We ran HSE06@PBE on BiTeCl [P63mc] (-1% biaxial strain in the (0001) plane) and found that its theoretical lowest direct bandgap is 1.816 eV. When unstrained BiTeCl (polar hexagonal layered, P63mc) is measured, the band gap is 0.7 eV (optical spectroscopy).
When a freestanding sheet of SnSSe is calculated with MACE-MPA-0 (machine-learned potential), the lowest optical phonon frequency at Γ (imaginary shown as negative) is -52.31 cm-1.
We ran PBE on Sc3InN4 [P21/m] (+0.75% uniaxial strain along [100]) and found that its directionally averaged hole effective mass (harmonic mean) is 0.577 m₀, its strain energy E_s is 0.626 meV/atom and its uniaxial stress σ (positive in tension) is 2.304 GPa.
We ran PET-OMAD-S (machine-learned potential) on Sc3B2N5 [No. 12] (remark: without LO-TO splitting) and found that its highest-frequency Γ mode without LO–TO splitting is 937 cm-1.
We ran PBEsol on CoAuCu2Sn4 [P3m1] (-3% uniaxial strain along [11-20]) and found that its V/N is 18.6 Å3/atom.
When Sc3Co2Si3 [Cmcm] is calculated with PBEsol, the maximum distance from Si to its first-shell neighbors is 3.018 Å.
We ran vdW-DF-cx on the gallium yttrium nitride GaY3N4 [No. 156] (remark: doubtful: it relaxed to a cell whose proportions differ from the given one's by over 8%) and found that its V/N is 16.1 Å3/atom.
We ran WC on the lanthanum nickel oxide La2NiO4 [No. 69] and found that its largest atomic spin magnetic moment is 1.213 μB. As measured, La2NiO4 (P42/ncm) has an ordered moment of 1.7 μB (for Ni, roughly).
When ordered PtS0.75Se0.75Te0.5 [No. 6] (uniaxial strain ∥ [100]: +4.5%, transverse dimensions constant) is calculated with PBE+D3(BJ), the strain energy E_s is 5.921 meV/atom and the uniaxial stress σ (positive in tension) is 1.951 GPa.
When a sheet of SrSnF2I2 is calculated with r2SCAN (remark: doubtful), the CBM depth below vacuum is 3.89 eV.
When MoSeTe [No. 11] (ε_biax = -0.8% in the (001) plane) is calculated with LDA, the D(E) averaged from about 0.4 eV below to about 0.4 eV above E_F is 0.350 states/eV per atom.
When scandium aluminate (ScAlO3) [No. 161] (ε_biax = +3% in the (0001) plane) is calculated with rigid-ion Morse (force field), the strain energy E_s is 25.75 meV/atom and the average of the two in-plane principal stresses (tension taken as positive) is 13.21 GPa.
When the magnesium gold phosphide MgAuP [No. 62] is calculated with PBEsol, the D(E) averaged from about 0.4 eV below to about 0.4 eV above E_F is 0.163 states/eV per atom.
When ordered In0.8Ga0.2Bi [No. 119] is calculated with PET-OMAD-S (machine-learned potential), the elastic stiffness constant C44 is 20.04 GPa, the polycrystalline Poisson's ratio ν (Hill average) is 0.326, the polycrystalline longitudinal sound velocity is 2.783 km s⁻¹, the speed of sound (shear waves, polycrystal) is 1.413 km s⁻¹ and the Debye characteristic temperature from elastic data is 141.9 K.
We ran AM05 on A15 Cr3Ge and found that its D(E) averaged from about 0.2 eV below to about 0.2 eV above E_F is 0.740 states/eV per atom.
We ran PET-OMat-S (machine-learned potential) on perovskite potassium nickel trifluoride [No. 221] and found that its V/N is 13.5 Å3/atom.
When PtNi3Al4 [R3] (on the lattice of PtNi3Ga4) is calculated with PBE, the theoretical energy gap is 0.00 eV.
We ran LDA on Ge2Sc2Te5 [No. 164] and found that its bulk modulus is 41 GPa.
When Ba2HfZrO6 [P4/mmm] is calculated with WC, the formation energy is -3.55 eV/atom.
We ran r2SCAN on La2Pd4Ga3Al3 [P6/mmm] (+2% biaxial strain in the (10-10) plane) and found that its D(E) averaged from about 0.4 eV below to about 0.4 eV above E_F is 0.404 states/eV per atom.
When W2MoSe9 [Cmmm] is calculated with PET-MAD-S 1.6 (machine-learned potential), the lowest optical phonon frequency at Γ (imaginary shown as negative) is -79.93 cm-1.
When Pb7S4Se3 [No. 166] (43% unlike-species pairs, R-3m ordering) is calculated with PBE, the energy measured from that of the R-3m ordering with an unlike-pair fraction of 29% is -0.107 meV/atom.
When indium (In) [No. 191] is calculated with PBEsol, the V/N is 25.6 Å3/atom. As measured, In (I4/mmm) has a volume of 25.49 Å³/atom (diffraction).
When Cs2MnS2 [Ibam] is calculated with r2SCAN, the density ρ is 3.820 g/cm³, the average nearest-neighbor distance is 2.898 Å, the lattice parameter a is 7.364 Å, the length of lattice vector b is 13.95 Å, the unit cell dimension c is 6.516 Å and the ⟨d_NN⟩ (S site, 2-fold coordination) is 2.457 Å. Measurements on it find a = 7.589, b = 13.781, c = 6.414 Å (diffraction, on the paper's own axes).